DFT results

elpasolite caesium lithium yttrium chloride | r2SCAN | average volume per atom: 28.9 Å^3/atom; vs measured: volume 28.82 Å³/atom (diffraction)
tetragonal YLiS2 (I4_1/amd) | r2SCANh | average volume per atom: 20.6 Å^3/atom
trigonal RhAgP2S6 (P-31c) | r2SCAN+rVV10 | average volume per atom: 20.1 Å^3/atom
trigonal Hf3Ge2B4 (P-3m1) | PBE | net spin moment: 0.00 μB/atom
monoclinic VMn2O5 (C2/c) | PBE+U | calculated density: 3.87 g/cc
tetragonal FeRbBr3 (I4/mcm) | r2SCAN | calculated density: 4.36 g/cc | energy above the lowest-energy combination of other phases: 30 meV/atom | energy of cohesion: 3.11 eV atom⁻¹
trigonal Bi2SmLi3 (P-3m1) | PBE | average volume per atom: 23.4 Å^3/atom; vs measured: volume 22.88 Å³/atom (200 K, diffraction)
tetragonal TaTiCrO6 (P4_2nm) | PBE | computed energy band gap: 0.75 eV
monoclinic MnOHBr (C2/m) | r2SCAN+rVV10 | average volume per atom: 15.3 Å^3/atom
K3ZnP2H (Cm), start: HSE06 | derived from G0W0 from HSE06 | G0W0 correction to the HSE06 band gap: 0.93 eV
hexagonal SrSi2 (strontium disilicide) (P6_3/mmc) | r2SCAN | computed energy band gap: 0.00 eV; vs measured: SrSi2 (SrSi2 type, P4332): band gap 0.04 eV (thermal gap from carrier density at 180-300 K, Hall carrier density)
tetragonal PdK2H4 (I4/mmm) | r2SCAN | calculated density: 2.42 g/cc | energy above the lowest-energy combination of other phases: -34 meV/atom | energy of cohesion: 2.52 eV atom⁻¹
trigonal Be5Fe (P-3m1) | r2SCAN | E_form: -0.09 eV atom⁻¹
orthorhombic VZrP (Pnma) | PBE | average volume per atom: 15.3 Å^3/atom; vs measured: volume 15.39 Å³/atom (diffraction)
monoclinic CrCs2O3 (C2/c) | r2SCAN+U | E_form: -1.96 eV atom⁻¹
orthorhombic NiB (nickel monoboride) (Cmcm) | r2SCAN+rVV10 | E_form: -0.26 eV atom⁻¹; vs measured: formation enthalpy -46 kJ/mol (quoted from thermochemical reference data)
tetragonal VCaHO2 (P4/mmm) | r2SCAN | E_form: -2.25 eV atom⁻¹
trigonal ZnZrB2O6 (P-31c) | PBE | E_form: -2.47 eV atom⁻¹
orthorhombic MnLi2Cl4 (Cmmm), double counting: following, kelvin: 600 | PBEsol+DMFT at 600 K | magnetic-ion contribution to the states at the poorer edge of the DMFT gap (0 if there is no gap or a wide band sets it): 48 % | DMFT average long-lived local moment per Mn atom: 4.9 Bohr magnetons
trigonal TiNa2O2 (P-3m1) | r2SCAN (remark: the magnetic order is undecided) | largest local moment: 0.71 Bohr magnetons | saturation magnetic polarisation J_s: 0.17 T | Fermi-level spin polarization magnitude: 77 % | energy of the lowest non-ferromagnetic order relative to the ferromagnetic state: 0.1 meV per magnetic atom
Sr2YbTaO6 (P21/c) | PBEsol | f-electron excitation energy to the unoccupied bands in the Hubbard-I approximation: 6.8 eV
CsIF (I4/mmm) | the RPA on the volume (on PBEsol's orbitals) | V_RPA: 33.47 Å^3/atom
KHgBi (Pnma) | r2SCAN+rVV10 | net spin moment: 0.00 μB/atom
ErPtSb (F-43m) | r2SCAN+rVV10 (remark: 4f levels left out) | computed direct band gap: 0.41 eV